Experiment gives CdAl2S4 (tetragonal, I-4) a band gap of 4.2 eV (approximate). With HSE06+D3(BJ), we obtain for CdAl2S4 in R-3m a calculated E_gap of 2.40 eV.
Calculations on Ba3SrTaNbO9 in P3m1 with N12 yield an orientationally averaged electronic relative permittivity ε_r,∞ of 4.357, a n_avg (long-wavelength limit, mean over directions) of 2.087 and a double refraction (n_e − n_o) of -0.076.
Calculations on WPd2Ag in P4/mmm ((001) biaxial strain, ε_∥ = +1.5%, ε_⊥ = 0) with MACE-MPA-0 (machine-learned potential) yield an E_strain of 8.187 meV per atom and an average in-plane stress (tensile positive) of 5.248 GPa.
With DFT (r2SCAN), we obtain for K2NaAuO in P4/mmm (remark: doubtful) a hole effective mass (harmonic mean over directions) of 1.702 m0.
With PBEsol+SOC, we obtain for HfRu4Zn2Ge in P4/mmm a density of electronic states g(E) within roughly 0.2 eV on either side of the Fermi level of 0.988 states/eV per atom.
Calculations on beta1-Cu3Al in Fm-3m (+1.5% uniaxial strain along [111]) with hybrid DFT (HSE06) yield a lowest zone-centre optic mode frequency (negative when imaginary) of 143.3 1/cm.
Calculations on Hf4N in Cmmm with hybrid DFT (HSE06) yield a density of electronic states g(E) within roughly 0.2 eV on either side of the Fermi level of 0.266 states/eV per atom.
Calculations on KRbTl2O2 in Cm ((010) in-plane biaxial strain of -1.6%) with DFT (r2SCAN) yield a maximum distance from Rb to its first-shell neighbors of 2.802 Å and a strain perpendicular to the (010) plane of 0.849 %.
Calculations on Ti3GaN4 in Pm-3m with hybrid DFT (HSE06) (remark: doubtful: it includes the strain energy of another functional's geometry) yield a mixing enthalpy with respect to Fm-3m GaN and Fm-3m TiN of 124.2 meV per atom.
With DFT (PBEsol), we obtain for LuGe2NbO8 in I-4 a lowest zone-centre optic mode frequency (negative when imaginary) of 136.6 1/cm, an orientationally averaged electronic relative permittivity ε_r,∞ of 5.373, a lattice thermal conductivity at 300 K, averaged over x, y and z of 6.007 W/mK, a phonon thermal conductivity perpendicular to the c-axis at 300 K of 6.800 W/mK, a phonon thermal conductivity along the c-axis at 300 K of 4.420 W/mK and an isotropic average of the lattice thermal conductivity tensor at 300 K in the absence of isotopic disorder of 6.038 W/mK.
Calculations on Cd5Hg2S6Se in Imm2 (+2% [100] uniaxial strain, lateral dimensions fixed) with DFT (r2SCAN) (remark: without LO-TO splitting) yield a maximum zone-center phonon frequency (no LO-TO splitting) of 278 1/cm.
Calculations on Hf2NbInC in P4/mmm with DFT (PBEsol) yield a bulk modulus B_0 of 166 GPa.
Calculations on V2Al in Cmcm ((010) in-plane biaxial strain of +2%) with GAM yield a density of electronic states g(E) within roughly 0.2 eV on either side of the Fermi level of 1.037 states/eV per atom, an E_strain of 5.449 meV per atom and an average in-plane stress (tensile positive) of 3.161 GPa.
With r2SCAN0, we obtain for LiFeZr2O6 in R3 a net spin moment of 0.50 μ_B/atom.
With DFT (r2SCAN), we obtain for Ga2Te5 in I4/m (+2.25% uniaxial strain along [100], other dimensions held) a lowest zone-centre optic mode frequency (negative when imaginary) of 64.74 1/cm.
Calculations on Zr3Te2Se in R32 with PET-OMat-S (machine-learned potential) (remark: without LO-TO splitting) yield a maximum zone-center phonon frequency (no LO-TO splitting) of 229 1/cm.
Calculations on KB2TaO6 in R-3 with SevenNet-l3i5 (machine-learned potential) yield an elastic stiffness constant C44 of 11.91 GPa and a Poisson's ratio (Voigt–Reuss–Hill average) of 0.224.
In experiments on PNO (alloy, I-42d), the formation enthalpy is -371.7 kJ/mol (298 K, high-temperature solution calorimetry in sodium molybdate melt). Calculations on PNO in P32 with MS1 yield an E_f of -1.19 eV/atom.
With MACE-MPA-0 (machine-learned potential), we obtain for BaAlInO4 in P63 (remark: doubtful: the cell and its end members may not have kept one structure) a mixing enthalpy with respect to P6322 BaAl2O4 and P6322 BaIn2O4 of -1.742 meV per atom.
With hybrid DFT (HSE06), we obtain for Cd2HgSe3 in Cc an average nearest-neighbor distance around Hg (CN = 4) of 2.675 Å.
Calculations on PbSe2 in I4/mcm (+1.5% uniaxial strain along [100]) with GFN1-xTB (tight binding) yield a V/N of 23.4 Å³ per atom.
Calculations on CsNaIn2O2 in Cm with MACE-MPA-0 (machine-learned potential) yield a bulk modulus B_0 of 23 GPa.
Calculations on RhAu in I41/amd with vdW-DF (remark: without LO-TO splitting) yield a maximum zone-center phonon frequency (no LO-TO splitting) of 174 1/cm.
Calculations on Cs2KAlH6 in Fm-3m with DFT (r2SCAN) yield a unit cell dimension a of 8.842 Å, a density of 3.247 g/cm³ and an average nearest-neighbor distance ⟨d_NN⟩ of 2.139 Å.
With DFT (r2SCAN), we obtain for Ca2N2F in C2/c ((001) in-plane biaxial strain of +1%) a maximum distance from N to its first-shell neighbors of 1.329 Å and a strain perpendicular to the (001) plane of -0.585 %.
With PET-MAD-S 1.6+D3(BJ) (machine-learned potential), we obtain for Ca4SeSF4 in Cmmm a V/N of 16.9 Å³ per atom.
Calculations on cubic Cs2HfBr6 with DFT (r2SCAN) yield a calculated E_gap of 3.68 eV.
Calculations on Hg2Zn4S5Se in R3m ((0001) in-plane biaxial strain of -1%) with hybrid DFT (HSE06) yield a strain perpendicular to the (0001) plane of 0.694 %.
With hybrid DFT (HSE06), we obtain for CaZn3Al in I4mm (in the SrZn3Al lattice) a density of electronic states g(E) within roughly 0.2 eV on either side of the Fermi level of 0.364 states/eV per atom.
With DFT (PBEsol), we obtain for RbNa2CuO2 in I4mm (in the KNa2CuO2 lattice) an average nearest-neighbor distance ⟨d_NN⟩ of 2.139 Å and a ⟨d_NN⟩ (Rb site, 13-fold coordination) of 3.189 Å.
With hybrid DFT (HSE06), we obtain for CaAlGaSe4 in Ama2 (remark: doubtful) a hole effective mass (harmonic mean over directions) of 0.592 m0.
Calculations on SrS3 in Aea2 with DFT (PBEsol) (remark: doubtful) yield a static dielectric constant κ of 12.6.